Computed values

[r2SCAN+U] MnGeO₃ ilmenite: volume = 10 Å³ per atom [observed: MnGeO3 (Pbca): volume 12.20 Å³/atom (diffraction)]
[r2SCAN+U] monoclinic Fe₂₃Zn₆O₄₀ [Cm, #8]: calculated least direct gap = 1.02 eV
[r2SCAN+U+rVV10] monoclinic SnHfCo₂O₆ [P2₁/c, #14]: density = 7.70 g/cm³, energy above competing phases = 102 meV/atom
[r2SCAN+rVV10] monoclinic TiAlNS₂ [Pm, #6] (remark: the magnetic order is undecided): net moment = 0.0 μB per atom
[DFT-PBEsol] orthorhombic OsCo₂Fe [Cmcm, #63]: shear modulus = 157 GPa, Young's modulus = 400 GPa
[PBEsol with the coupling to phonons] orthorhombic CoSi₂P₃ [Imm2, #44]: Sommerfeld coefficient γ = 9.55 mJ/(mol K²)
[DFT (r2SCAN)] Ag6SnF12 [R-3]: volume = 15 Å³ per atom
[DFT (r2SCAN)] monoclinic Li₃Te₂ [C2, #5]: energy of formation = -1.1 eV per atom
[hybrid DFT (HSE06)] orthorhombic VAlMgO₄ [Imma, #74]: calculated band gap = 2.8 eV
[DFT (r2SCAN)] orthorhombic Zn₂PbO₄ [Imma, #74]: density = 7.77 g/cm³, energy above competing phases = 27 meV/atom, cohesive energy = 3.77 eV/atom
[DFT (r2SCAN)] tetragonal Al₅MnNb₂ [P4̄m2, #115]: energy of formation = -0.4 eV per atom
[DFT (r2SCAN)] hexagonal AlO₄N [P6₁, #169]: volume = 15 Å³ per atom
[optB88-vdW] rhombohedral Sn₆PbGeS₈ [R3, #146]: volume = 26 Å³ per atom
[DFT (r2SCAN)] cubic NbNaF₆ [Fm3̄m, #225]: density = 2.62 g/cm³, energy above competing phases = -47 meV/atom, cohesive energy = 4.96 eV/atom
[DFT (r2SCAN)] hexagonal In₅Cu₉ [P6̄m2, #187]: energy of formation = 0.0 eV per atom
[r2SCAN+rVV10] trigonal Mn₃ScP₃ [P3̄1m, #162]: volume = 18 Å³ per atom
[DFT (r2SCAN)] tetragonal Fe₂TiAs [I4/mmm, #139]: bulk modulus = 175 GPa
[DFT (r2SCAN)] orthorhombic CoSbP₂ [Immm, #71], treated as non-magnetic: density = 5.80 g/cm³, cohesive energy = 3.61 eV/atom, states at Fermi level = 0.009 per eV per atom
[r2SCAN+U] monoclinic Cu₄Lu₄O₉ [P2₁/m, #11]: largest atomic moment = 0.62 μB, magnetisation = 0.00 T, lead of parallel spins over the best other order = -35 meV per magnetic atom
[r2SCAN+U+rVV10] orthorhombic WSnCoO₆ [Pbcn, #60]: density = 7.52 g/cm³, energy above competing phases = 12 meV/atom
[DFT (r2SCAN)] tetragonal Tc₄Ta₅Sr₄K₅O₂₇ [P4/mmm, #123]: volume = 13 Å³ per atom
[r2SCAN+rVV10] RhSiSb [P4/nmm]: net moment = 0.0 μB per atom
[DFT (r2SCAN)] monoclinic Ir₅Mo₄Ge [P2₁/c, #14]: density = 15.83 g/cm³, energy above competing phases = 63 meV/atom, cohesive energy = 6.48 eV/atom, states at Fermi level = 0.58 per eV per atom
[DFT-PBEsol] (101̄1)-oriented hexagonal GaFe₂Ti₂C₃ surface [P6₃/mmc, #194], treated as non-magnetic: surface energy = 2.3 J/m²
[DFT (r2SCAN)] monoclinic Bi₂Ba₆O₁₁ [Cm, #8], treated as non-magnetic: volume = 20 Å³ per atom
[DFT (r2SCAN)] orthorhombic Sc₂MgS₄ [Cmc2₁, #36]: energy of formation = -2.0 eV per atom
[DFT (r2SCAN)] eta-Fe₃Nb₃N: volume = 13 Å³ per atom
[DFT (r2SCAN)] rhombohedral InCuCo₂MnSi [R3m, #160]: energy of formation = -0.2 eV per atom
[DFT (r2SCAN)] tetragonal Zn₄YGe₂ [P4/nbm, #125]: volume = 18 Å³ per atom
[r2SCAN+U] rhombohedral CuO [R3̄c, #167]: volume = 13 Å³ per atom [observed: CuO (C2/c): volume 10.13 Å³/atom (diffraction)]
[DFT (r2SCAN)] orthorhombic RhK₃O₂ [Pnma, #62]: energy of formation = -1.1 eV per atom
[DFT (r2SCAN)] V2(CN2)N2 [Cmc21]: density = 2.46 g/cm³, energy above competing phases = 244 meV/atom, cohesive energy = 5.69 eV/atom, states at Fermi level = 0.35 per eV per atom